Simulation summary

HSE06@PBE gives a sheet of AsSbI6 (R3) (2 layers) a theoretical band gap of 2.61 eV.

AM05 predicts that Li8Na4HgPb3 (#221) has a theoretical band gap of 0.00 eV.

HSE06@PBE gives KNaGeAs2 (C2) a theoretical band gap of 1.36 eV.

DFT (PBE) gives the (11-20) surface of Ba2ScCAs (P-6m2) (6.3 Å film) a theoretical band gap of 0.00 eV.

HSE06@PBE gives InGaS2 (#160) a theoretical band gap of 1.64 eV.

As measured, InGa3N4 (alloy, P63mc) has a band gap of 2.55 eV (film, 105 nm, 295 K, optical transmission). HSE06 hybrid DFT predicts that InGa3N4 (#8) has a theoretical band gap of 2.14 eV.

As measured, bulk BaCd2As2 (CaAl2Si2-type trigonal, P-3m1) has a band gap of 0.4 eV (ceramic, four-probe electrical resistivity versus temperature). r2SCAN meta-GGA gives the (10-11) surface of CaAl2Si2-type BaCd2As2 (P-3m1) (10.6 Å film) a theoretical band gap of 1.00 eV.

PBE0@PBE gives a two-dimensional crystal of SnGeS2 a theoretical band gap of 2.06 eV.

DFT (PBE) gives Zr3Cu4Pb2 (#189) a theoretical band gap of 0.00 eV.

HSE06@PBE predicts that the (010) surface of SnSiO4 (Cmmm) (16.1 Å film) has a theoretical band gap of 3.40 eV.

Experimentally, bulk La2O3 (P-3m1) has a band gap of 5.5 eV. HSE06 hybrid DFT gives the (001) surface of hexagonal La2O3 (P-3m1) (6.0 Å film) a theoretical band gap of 5.17 eV.

In the lab, BN (hexagonal, P63/mmc) shows a band gap of 6.4 eV (approximate). DFT-LDA predicts that BN (#42) has a theoretical band gap of 3.21 eV.

DFT (PBEsol) predicts that the (110) surface of L10 MgIn (9.3 Å thin film) has a theoretical band gap of 0.00 eV.

DFT (PBEsol) gives the (101) surface of ZnIn2 (#140) (10.5 Å thin film) a theoretical band gap of 0.00 eV.

In the lab, GaSe (P63/mmc) shows a band gap of 2.0 eV. PBEsol+D3 predicts that β-GaSe (#194) has a theoretical band gap of 0.81 eV.

In experiments on BaZrO3 (Pm-3m), the band gap is 5.0 eV (perovskite, powder, optical spectroscopy). r2SCAN meta-GGA predicts that cubic BaZrO3 has a theoretical band gap of 3.83 eV.

DFT-LDA predicts that the (100) surface of CaBe2Ge2 (#129) (3.9 Å thin film) has a theoretical band gap of 0.00 eV.

LAK gives Al5P2As3 (R3m) a theoretical band gap of 2.04 eV.

GLLB-SC gives a two-dimensional crystal of TiSn2S6 (#12) (2 ML) a theoretical band gap of 1.29 eV.

HSE06@PBE predicts that the (010) surface of Ga6PAs5 (#8) (12.1 Å thin film) has a theoretical band gap of 1.61 eV.

When MgTa2O6 (P42/mnm) is measured, the optical gap is 4.28 eV (at an unstated temperature, from the absorption edge in transmission, on a single crystal). DFT (PBE) predicts that the (001) surface of MgTa2O6 (P42/mnm) (4.6 Å film) has a theoretical band gap of 1.65 eV.

DFT (PBEsol) gives SrPdPt4 (#187) a theoretical band gap of 0.00 eV.

HSE06@PBE gives Na4SSe (#123) a theoretical band gap of 3.16 eV.

DFT-LDA gives TiReFeCo (#99) a theoretical band gap of 0.00 eV.